[PET-MAD-S 1.6 (machine-learned potential)] Ag5Si [Amm2, No. 38], +3% axial strain along [100] at fixed cross-section: energy relative to the unstrained structure = 6.298 meV atom⁻¹, uniaxial stress (+ tensile, − compressive) = 3.705 GPa
[DFT-PBEsol] NdCo2Cd [Pmma, No. 51]: V/N = 17.9 A^3/atom
[PBEsol+DMFT] Y6NiGe2 [P-62m, No. 189], (10-10) biaxial strain, ε = -2%: theoretical energy gap = 0.00 eV
[DFT-HSE06] Li2CaMgI6 [R3, No. 146]: V/N = 33.7 A^3/atom
[DFT-PBEsol] GdY3Sc4O12 [Pm, No. 6]: lattice constant a = 5.404 Å, cell parameter along the b axis = 7.876 Å, lattice parameter c = 5.692 Å, volumetric mass density = 5.454 g/cm³, average nearest-neighbour interatomic distance = 2.108 Å, β (conventional cell) = 90.01 degrees
[DFT-r2SCAN] Cu2MnSnS4 [Aem2, No. 39], cell parameters taken from Cu2HgSnS4: net spin moment = 0.60 μB per atom [experiment: unstrained Cu2MnSnS4 (I-42m): saturation moment per atom 0.5875 μB (in a saturating field, 1.4 K, vibrating-sample magnetometry)]
[DFT-PBEsol] Cd3Sn2Se2Te3 [C2/m], -1.5% biaxial strain in the (001) plane: density of states within about 0.2 eV of the Fermi energy = 0.187 states/eV per atom, energy relative to the unstrained structure = 3.263 meV atom⁻¹, half-trace of the in-plane stress tensor (compression negative) = -1.302 GPa
[DFT-HSE06] Ca4Bi2O [I4/mmm, No. 139], +1.5% axial strain along [100] at fixed cross-section: theoretical energy gap = 1.46 eV
[BEEF-vdW] ZrRh4Ga3 [R-3m, No. 166], ε_biax = +2% in the (0001) plane, all other strains zero: density of states within about 0.2 eV of the Fermi energy = 0.613 states/eV per atom
[GFN1-xTB (tight binding)] In5GaAlN7 [R3m, No. 160], under uniaxial strain of -1% in the [0001] direction: V/N = 13.2 A^3/atom
[HSE06+D3(BJ)] Cs2O [R-3m, No. 166]: theoretical energy gap = 2.08 eV [experiment: Cs2O (phase not stated): band gap 2.0 eV (film, n-doped surface layer)]
[DFT-PBEsol] Na2Se [Pn-3m, No. 224], cell parameters taken from Ag2Se: average nearest-neighbour interatomic distance = 2.420 Å, ⟨d⟩ from the Na site to its 2 NNs = 2.420 Å
[PBEsol0] TiSn3SSe7 [P3m1, No. 156], (0001) biaxial strain, ε = +1.5%: theoretical energy gap = 1.49 eV
[DFT-HSE06] Ba5V5O14 [P-3m1, No. 164], (0001) biaxial strain, ε = +1.5% (remark: doubtful): net spin moment = 0.21 μB per atom
[DFT (LDA)] MgPo [F-43m, No. 216]: theoretical energy gap = 1.10 eV
[PET-OMat-S (machine-learned potential)] Mn6S4SeTe [Cm] (remark: not the ground state; without LO-TO splitting): top zone-centre optical mode = 289 cm^-1
[PET-OMat-S+D3(BJ) (machine-learned potential)] Cd3Hg3S2Te4 [Pm, No. 6]: heat of formation = -0.26 eV atom⁻¹
[BLYP] KMgBiI6 [P312, No. 149], under 3 GPa: conduction-band effective mass = 0.73 m0
[DFT-r2SCAN] TaPdTe4 [Cm, No. 8], (100) biaxial strain, ε = +1%: density of states within about 0.2 eV of the Fermi energy = 0.530 states/eV per atom
[DFT-PBEsol] Y2FePt3Si4 [P-4m2, No. 115]: bulk modulus = 171 GPa
[DFT (LDA)] CrSi [P21/c]: density of states within about 0.2 eV of the Fermi energy = 0.693 states/eV per atom
[WC] Ag2MgSiO4 [I-4, No. 82], under 2 GPa: conduction-band effective mass = 0.35 m0
[AM05] Bi3O4I [P4/mmm]: V/N = 19.0 A^3/atom
[DFT-r2SCAN] Ca3Au2AgTl3 [P-62m, No. 189], (0001) biaxial strain, ε = +3%: V/N = 25.1 A^3/atom
[DFT-PBEsol] W2Ru5Co [Amm2, No. 38] (remark: without LO-TO splitting): top zone-centre optical mode = 262 cm^-1
[DFT-PBEsol] LiAg2SbSe4 [P-42m]: theoretical minimum vertical band gap = 0.614 eV
[r2SCAN+rVV10] ZrCrSe4 [P2/m]: V/N = 22.8 A^3/atom
[DFT-PBEsol] InPS3Se [P1]: static dielectric constant ε_0 = 10.1
[MACE-MPA-0 (machine-learned potential)] Sr2RuAlSe6 [Fm-3m, No. 225] (remark: without LO-TO splitting): top zone-centre optical mode = 248 cm^-1
[DFT-r2SCAN] Mo2S3 [P2_1/m, No. 11], under uniaxial strain of +0.5% in the [010] direction: density of states within about 0.2 eV of the Fermi energy = 0.413 states/eV per atom
[RPA@PBEsol] L10 FeAu (remark: doubtful: it includes the strain energy of another functional's geometry): heat of formation = 0.05 eV atom⁻¹
[DFT-r2SCAN] ScCoZn [Imma, No. 74], (100) biaxial strain, ε = -2%: V/N = 14.3 A^3/atom